Computed values

- trigonal HfTa$_{2}$C$_{2}$Si in P3m1, trigonal: PET-OMat-S (machine-learned potential) (remark: without LO-TO splitting) ω$_{max}$(Γ) 629 1/cm
- hexagonal La$_{4}$MgOS$_{6}$ in P6$_{3}$mc, hexagonal, +2% uniaxial strain along [0001]: PBE cell volume per atom 22.7 Å³ per atom
- laitakarite (Bi4Se3) in R-3m, +3% biaxial strain in the (11-20) plane: GFN1-xTB (tight binding) elastic strain energy 15.78 meV per atom, average in-plane stress (tensile positive) 2.628 GPa
- LiAlTaP3 in Ama2, +3% shear strain between [001] and [010]: LDA theoretical E$_{gap}$ 0.00 eV
- SnBiInTe$_{4}$, 2D sheet, +1.5% biaxial strain in its plane: TPSS m$_{h}$* (harmonic average over directions) 0.257 m0
- monoclinic NiFe in C2/m, monoclinic, -0.8% uniaxial strain along [001]: WC net magnetization 1.62 μ_B/atom; vs experiment: unstrained Fe0.5Ni0.5 (alloy, Fm-3m): saturation moment per atom 1.65 μB (magnetisation)
- orthorhombic Sc$_{2}$B$_{2}$SbP$_{3}$ in Fmm2, orthorhombic, on the lattice of Al2B2SbP3: PBEsol electronic density of states near the Fermi level (within about 0.2 eV) 0.330 states/eV per atom
- cinnabar-type HgSe in P3221: PBEsol electron effective mass m* 1.18 m0; vs experiment: HgSe (F-43m): electron mass 0.03 m_e (density-of-states)